{"compound": "cadmium(II) telluride (CdTe)", "system": "(10-10)-oriented slab, film thickness ~12 Å", "method": "PBE", "EA [eV]": 4.13}
{"compound": "molybdenum diphosphide (MoP2)", "space_group": "C2/m", "method": "MACE-MPA-0 (machine-learned potential)", "remark": "without LO-TO splitting", "highest optical phonon frequency at Γ [cm-1]": 333}
{"compound": "Ti2IrPtSi4", "space_group": "Pm", "system": "Zr substituting for Ti (site 2 of 2), 1 in 8", "method": "r²SCAN", "N(E) within ~0.4 eV of EF [states/eV per atom]": 0.401}
{"compound": "Ti7C3N4", "space_group": "R3m", "system": "S substituting for N (site 3 of 4), 25% S", "method": "PBEsol", "N(E) within ~0.4 eV of EF [states/eV per atom]": 0.366}
{"compound": "sodium thiochromite (NaCrS2)", "space_group": "P-3m1", "method": "PBEsol", "mean atomic volume [Å3/atom]": 17.5, "experiment": "NaCrS2 (R-3m): volume = 17.67 Å³/atom (4 K, diffraction)"}
{"compound": "indium gallium arsenide (In2GaAs3)", "space_group": "I-4m2", "system": "(1 0 0) facet, 8.4 Å thick layer", "method": "PBE", "EA [eV]": 3.98}
{"compound": "dysprosium tantalum niobium oxide (Dy2TaNbO8)", "space_group": "P2", "method": "HSE06", "remark": "doubtful: it includes the strain energy of another functional's geometry", "formation energy referenced to the P2/c phases of DyTaO4 and DyNbO4 [meV per atom]": 6.025}
{"compound": "FeB-type titanium monosilicide", "system": "neutral interstitial C, in the titanium-rich limit, using a cell of 32 atoms", "method": "r²SCAN", "formation energy [eV]": 1.69}
{"compound": "titanium tantalum silicide (TiTaSi4)", "space_group": "Amm2", "system": "neutral vacant Ti site, 30-atom cell, μi = μi(pure element)", "method": "PET-OMAD-S (machine-learned potential)", "formation energy [eV]": 2.55}
{"compound": "high-temperature tetragonal niobyl phosphate", "system": "(1 0 0) facet, 9.7 Å thick layer", "method": "PBEsol", "surface energy σ [J/m2]": 1.28}
{"compound": "TaGe2", "space_group": "P6222", "system": "(0001) surface, 4.5 Å film", "method": "PBE", "N(E) within ~0.2 eV of EF [states/eV per atom]": 0.568}
{"compound": "gallium aluminum arsenide (Ga2AlAs3)", "space_group": "Cm", "method": "PBE", "unit-cell parameter a [Å]": 15.06, "unit-cell parameter b [Å]": 4.054, "cell parameter along the c axis [Å]": 9.673, "calculated density [g/cm3]": 4.573, "nearest-neighbor distance averaged over all atoms [Å]": 2.482, "cell angle beta (conventional cell) [°]": 105.8}
{"compound": "WSiC2", "space_group": "P63mc", "system": "neutral vacant Si site, calculated in a cell of 32 atoms", "method": "PBE", "average outward displacement of the defect's nearest neighbors [Å]": 0.223, "maximum atomic displacement in the host lattice [Å]": 0.368}
{"compound": "pyrochlore Y2Mn2O7", "system": "neutral vacant Y site, 44-atom cell, μi = μi(pure element)", "method": "PBE", "remark": "doubtful: it includes the strain energy of another functional's geometry", "formation energy [eV]": 10.82}
{"compound": "Ta5NbC3N3", "space_group": "Amm2", "method": "LDA", "calculated electronic band gap [eV]": 0.00}
{"compound": "Pb3S2Se", "space_group": "I4/mmm", "system": "As on the S site, on 1 of 10 sublattice sites", "method": "r²SCAN", "unit-cell parameter a [Å]": 4.277, "cell parameter along the c axis [Å]": 18.08, "⟨d⟩ from the doped site to its 6 NNs [Å]": 2.978, "relative change in volume per atom [%]": -0.210}
{"compound": "titanium chromium carbide (TiCrC2)", "space_group": "R-3m", "method": "PET-OMat-S (machine-learned potential)", "ΔEf [eV atom⁻¹]": -0.37}
{"compound": "zirconium(IV) oxide (ZrO2)", "space_group": "Pca21", "system": "(1 0 0) facet, 5.3 Å thick layer", "method": "AM05", "calculated direct band gap [eV]": 3.698, "experiment": "bulk ZrO2 (monoclinic, P21/c): smallest direct gap = 5.3 eV (electron energy loss spectroscopy)"}
{"compound": "Zn2Cd2Se3Te", "space_group": "P3m1", "method": "PBE", "calculated widest gap in the density of states around EF [eV]": 0.554, "calculated E_LUMO − E_HOMO [eV]": 0.554}
{"compound": "triniobium octachloride (Nb3Cl8)", "space_group": "P-3m1", "system": "atomically thin sheet, layer count 2", "method": "PBE+D3(BJ)", "energy of cleavage [J/m2]": 0.31}
{"compound": "CsRb3Na2O6", "space_group": "Pmm2", "method": "r²SCAN", "ΔEf [eV atom⁻¹]": -1.11}
{"compound": "cadmium nickel bromide (CdNi2Br6)", "space_group": "C2/m", "method": "rev-vdW-DF2", "magnetic moment [μB/atom]": 0.44}
{"compound": "kotoite-type Mg3B2O6", "system": "neutral vacant Mg site (site 1 of 2), calculated in a cell of 44 atoms", "method": "PBEsol", "total spin magnetic moment of the cell [μ_B]": 2, "maximum local spin moment [μ_B]": 0.206}
{"compound": "KPtS6I", "space_group": "P312", "method": "PET-MAD-S 1.6 (machine-learned potential)", "mean atomic volume [Å3/atom]": 28.1}
{"compound": "indium scandium aluminum nitride (In3ScAl2N6)", "space_group": "P31m", "system": "Mg on the In site, on 1 of 9 sublattice sites", "method": "PBE", "substitutional energy [eV]": -0.30}
{"compound": "TiVGeSi3", "space_group": "C222", "method": "r²SCAN", "N(E) within ~0.4 eV of EF [states/eV per atom]": 0.346}
{"compound": "lanthanum tritelluride (LaTe3)", "space_group": "Cmcm", "method": "SevenNet-l3i5 (machine-learned potential)", "remark": "doubtful: it includes the strain energy of another functional's geometry", "ΔEf [eV atom⁻¹]": -1.08}
{"compound": "Ta-Fe compound Ta3Fe", "space_group": "Fm-3m", "method": "r2SCAN+rVV10", "magnetic moment [μB/atom]": 0.34}
{"compound": "strontium copper antimonide (SrCu2Sb2)", "space_group": "P4/nmm", "system": "(1 0 0) facet, 9.0 Å thick layer", "method": "optB88-vdW", "N(E) within ~0.2 eV of EF [states/eV per atom]": 0.425}
{"compound": "NaCl-type stannous selenide", "system": "Sb on the Se site, 6.25% Sb-doped", "method": "PBEsol", "calculated widest gap in the density of states around EF [eV]": 0.211, "calculated E_LUMO − E_HOMO [eV]": 0.000, "experiment": "undoped SnSe (Pnma): band gap = 0.9 eV (indirect)"}
{"compound": "zirconium tin sulfide (ZrSnS4)", "space_group": "P2/m", "method": "PBE+D3(BJ)", "unit-cell parameter a [Å]": 5.748, "unit-cell parameter b [Å]": 3.640, "cell parameter along the c axis [Å]": 6.401, "calculated density [g/cm3]": 4.195, "nearest-neighbor distance averaged over all atoms [Å]": 2.556, "average distance d_avg from Sn to the 6 nearest atoms [Å]": 2.585}
{"compound": "Fe-Ni compound Fe3Ni2", "space_group": "C2/m", "method": "PBEsol", "N(E) within ~0.2 eV of EF [states/eV per atom]": 1.093, "spin polarization around the Fermi energy [%]": -46.14, "maximum local spin moment [μ_B]": 2.507, "experiment": "Fe0.6Ni0.4 (alloy, Fm-3m): ordered moment = 2.44 μB (polycrystal, for Fe, 298 K, disordered, neutron scattering)"}